Computed values

Within DFT (PBE), Ni (R-3m) (under +1.6% of biaxial strain in the (111) plane) is found to have a lattice parameter a of 2.526 Å and a c-axis length of 6.031 Å.
In the lab, HInO2 (Pmn21) shows a = 3.27, b = 4.56, c = 5.26 Å (diffraction, on the paper's own axes) and a density of 6.25 g/cm³ (X-ray density). HInO2 (Pmn21) was studied in DFT (PBEsol), where its lattice parameter a equals 3.284 Å, its unit-cell edge length b equals 4.542 Å, its c-axis length equals 5.281 Å, its mass per unit volume equals 6.233 g/cc, its mean nearest-neighbor separation equals 1.432 Å and its smallest interatomic separation equals 1.094 Å.
Bismuth replacing tin (Bi_Sn) in hexagonal ordered Sn0.25Ge0.75 (#187) (doped with 25% bismuth) was studied in r2SCAN meta-GGA, where its lattice parameter a equals 4.185 Å, its c-axis length equals 14.01 Å, its mean dopant-site bond length (CN = 4) equals 2.849 Å and its relative variation of the volume per atom equals 2.843 %.
As measured, MoO2 (P42/mnm) has a = 4.847, c = 2.814 Å (diffraction). As measured, MoO2 (monoclinic (distorted rutile), P21/c) has a density of 6.5 g/cm³. rutile molybdenum dioxide (#136) was studied in r2SCAN meta-GGA, where its lattice parameter a equals 4.923 Å, its c-axis length equals 2.709 Å, its mass per unit volume equals 6.473 g/cc, its mean nearest-neighbor separation equals 1.959 Å and its smallest interatomic separation equals 1.959 Å.